{"formula": "CoO6Pd2Zr", "sg": "Imma", "xc": "r²SCAN+U", "crystallographic density Dx [g/cm^3]": 6.43, "energy above the convex hull of competing phases [meV/atom]": 175, "DOS at the Fermi level [per eV per atom]": 0.24}
{"formula": "FeO5ScZn2", "sg": "Pm", "xc": "r²SCAN+U", "ΔEf [eV/atom]": -2.31}
{"formula": "CsLiMn2P2", "sg": "P4/nmm", "xc": "r²SCAN+rVV10", "crystallographic density Dx [g/cm^3]": 4.07, "energy above the convex hull of competing phases [meV/atom]": 5, "cohesive energy [eV/atom]": 3.45}
{"formula": "HfMgMn2", "sg": "I4/mmm", "xc": "DFT-r2SCAN", "crystallographic density Dx [g/cm^3]": 7.29, "energy above the convex hull of competing phases [meV/atom]": 252, "cohesive energy [eV/atom]": 3.52, "DOS at the Fermi level [per eV per atom]": 0.50}
{"formula": "SrNb2O6", "sg": "Amm2", "xc": "DFT-r2SCAN", "volume [Å³ per atom]": 13.8, "experiment": "SrNb2O6 (P21/c): volume 13.18 Å³/atom (diffraction)"}
{"formula": "CdCs2I6Sr", "sg": "P21/c", "xc": "DFT-HSE06", "theoretical smallest direct band-gap energy Eg,dir [eV]": 3.46}
{"formula": "Sc2Te3", "sg": "Pnma", "xc": "r²SCAN+rVV10", "volume [Å³ per atom]": 28.3, "experiment": "Sc2Te3 (Fddd): volume 29.41 Å³/atom (298 K, diffraction)"}
{"formula": "MnRh7Sc8", "sg": "Pm-3m", "xc": "DFT-r2SCAN", "ΔEf [eV/atom]": -0.93}
{"formula": "OsNbO4", "sg": "Pnc2", "xc": "DFT-r2SCAN", "maximum on-site magnetic moment [μB]": 0.34, "μ_0M_s [T]": 0.00, "ferromagnetic stabilization energy relative to the lowest competing magnetic order [meV per magnetic atom]": -33.1}
{"formula": "cubic BaSi2", "xc": "r²SCAN+rVV10", "crystallographic density Dx [g/cm^3]": 4.25, "energy above the convex hull of competing phases [meV/atom]": -17, "cohesive energy [eV/atom]": 4.42, "experiment": "BaSi2 (orthorhombic BaSi2 type, Pnma): density 3.54 g/cm³"}
{"formula": "Al2CoFe", "sg": "P2/m", "case": "double counting: fixed, bands: pbesol, kelvin: 600", "xc": "PBEsol+DMFT at 600 K with a fixed double counting", "minimum of the magnetic-ion character at the VBM and at the CBM (DMFT, 0 if gapless or if the gap is set by a wide band) [%]": 0.00}
{"formula": "B4W2Zr", "sg": "Immm", "xc": "DFT-r2SCAN", "incompressibility [GPa]": 309}
{"formula": "Fe3IrO6", "sg": "Ia-3", "xc": "DFT-r2SCAN", "crystallographic density Dx [g/cm^3]": 7.20, "energy above the convex hull of competing phases [meV/atom]": 88, "cohesive energy [eV/atom]": 5.21}
{"formula": "O6RuZr2", "sg": "Pc", "xc": "DFT-r2SCAN", "ΔEf [eV/atom]": -2.84}
{"formula": "CrNi2Ga2", "sg": "P4/nmm", "xc": "DFT-r2SCAN", "maximum on-site magnetic moment [μB]": 2.73, "μ_0M_s [T]": 0.09, "unsigned degree of spin polarisation at EF [%]": 11}
{"formula": "Co2O5P", "sg": "C2/c", "xc": "DFT-r2SCAN", "maximum on-site magnetic moment [μB]": 2.75, "μ_0M_s [T]": 0.00}
{"formula": "Ag3GeInO5", "sg": "Cmcm", "xc": "DFT-r2SCAN", "net magnetic moment μ [μB/atom]": 0.00}
{"formula": "BrF", "sg": "P212121", "xc": "r²SCAN+rVV10", "net magnetic moment μ [μB/atom]": 0.00}
{"formula": "Fe2W2O9", "sg": "P21/m", "xc": "DFT-r2SCAN", "volume [Å³ per atom]": 13.9}
{"formula": "Fe2Co2B", "sg": "Pmmn", "xc": "DFT-r2SCAN", "theoretical electronic band gap [eV]": 0.00}
{"formula": "(10-11)-oriented FeGaO3 surface", "sg": "P63/mmc", "xc": "r²SCAN+U", "remark": "may be polar", "γ_surf [J/m^2]": 1.70}
{"formula": "Cr2CsFe2O18P2RbTl2V2", "sg": "P21/m", "xc": "r²SCAN+U", "theoretical electronic band gap [eV]": 1.69}
{"formula": "RbFeTe2", "sg": "I-4m2", "xc": "DFT-r2SCAN", "modulus of rigidity (G) [GPa]": 14, "E-modulus [GPa]": 36}
{"formula": "BrCr2ISe2", "sg": "Pm", "xc": "r²SCAN+rVV10 fit to orders, Monte Carlo", "remark": "from a model that lacks a coupling along its rows", "T_ord (fit to magnetic orders) [K]": 274}